CaCd2P2 (No. 164) was studied in r²SCAN+rVV10, where its net magnetic moment μ equals 0.00 Bohr magnetons per atom. triple perovskite Ba3CoTa2O9 was studied in r²SCAN+U (remark: the magnetic order is undecided), where its net magnetic moment μ equals 0.00 Bohr magnetons per atom. Experiment gives Ba3CoTa2O9 (P-3m1) a saturation moment per atom of 0.1033 μB (hexagonal (trigonal) triple perovskite, powder, 2.1 K, magnetisation isotherm). Within PBE, CsCl-type CaTl (Pm-3m) is found to have a net magnetic moment μ of 0.00 Bohr magnetons per atom. Within r²SCAN, LiAl(PO4)F (No. 2) is found to have a net magnetic moment μ of 0.00 Bohr magnetons per atom. Within PBE, Au2Se (No. 224) is found to have a net magnetic moment μ of 0.00 Bohr magnetons per atom. ThAl2C (No. 194) was studied in PBE, where its net magnetic moment μ equals 0.00 Bohr magnetons per atom. Within r²SCAN, NaNi5O6 (No. 12) is found to have a net magnetic moment μ of 0.08 Bohr magnetons per atom. Within r²SCAN, CaZnSi (No. 194) is found to have a net magnetic moment μ of 0.00 Bohr magnetons per atom. Within PBE, CoNiBe2 (Fm-3m) is found to have a net magnetic moment μ of 0.00 Bohr magnetons per atom. YbOs2Si2 (I4/mmm) was studied in r²SCAN, where its net magnetic moment μ equals 0.00 Bohr magnetons per atom. BaVS3 (No. 14) was studied in r²SCAN, where its net magnetic moment μ equals 0.20 Bohr magnetons per atom. Within r²SCAN, Cs4AgAu3 (No. 123) is found to have a net magnetic moment μ of 0.00 Bohr magnetons per atom. NaBSe2 (I-4) was studied in r²SCAN+rVV10, where its net magnetic moment μ equals 0.00 Bohr magnetons per atom. Within r²SCAN, CoGaV3Se8 (No. 160) is found to have a net magnetic moment μ of 0.38 Bohr magnetons per atom. CuTa3S6 (No. 182) was studied in r²SCAN, where its net magnetic moment μ equals 0.00 Bohr magnetons per atom. Ca2PbIrO6 (P21/c) was studied in r²SCAN, where its net magnetic moment μ equals 0.00 Bohr magnetons per atom.